First-principles data

Compound & Symmetry & Case & Functional & Remark & Result & experiment \\
\hline
ScGa3Al3N7 & Cm, No. 8 & point defect Ge(Al) (site 2 of 3), 1 in every 9 substituted & HSE06 hybrid DFT & - & calculated widest gap near the Fermi level 3.749 eV; calculated gap between filled and empty levels 0.000 eV & - \\
Sr2PtH4 & I4/mmm, No. 139 & - & HSE12s & - & calculated widest gap near the Fermi level 1.280 eV; calculated gap between filled and empty levels 1.280 eV & - \\
NbCoSi & F-43m & - & HISS & - & calculated widest gap near the Fermi level 1.862 eV; calculated gap between filled and empty levels 1.862 eV & - \\
In2GaAl3Sb6 & Pm & As substituting for Sb (site 4 of 6), 1 in 24 & r2SCAN meta-GGA & - & calculated widest gap near the Fermi level 0.793 eV; calculated gap between filled and empty levels 0.793 eV & - \\
RbAu2AsS4 & I222, No. 23 & point defect Si(As), 1 in every 4 substituted & GGA-PBEsol & doubtful & calculated widest gap near the Fermi level 0.690 eV & - \\
Al7P4Sb3 & R3, No. 146 & neutral point defect V(Sb), simulation box of 42 atoms & GGA-PBEsol & doubtful: the moment doesn't fit the electron count, so bands are partly filled on this k-mesh & calculated widest gap near the Fermi level 0.632 eV; calculated gap between filled and empty levels 0.000 eV & - \\
Na2CaGeCl6 & R3, No. 146 & point defect Se(Cl) (site 1 of 2), 1 in every 24 substituted & HSE06 hybrid DFT & - & calculated widest gap near the Fermi level 3.011 eV; calculated gap between filled and empty levels 1.207 eV; net spin moment of the cell 1 μB; largest spin moment on one atom 0.260 μB & - \\
α-PbO2-type SnO2 & Pbcn & P substituting for O, 1 in 16 & HSE06 hybrid DFT & - & calculated widest gap near the Fermi level 1.204 eV; calculated gap between filled and empty levels 0.000 eV & SnO2 (Pbcn): band gap 3.74 eV (film, optical transmission) \\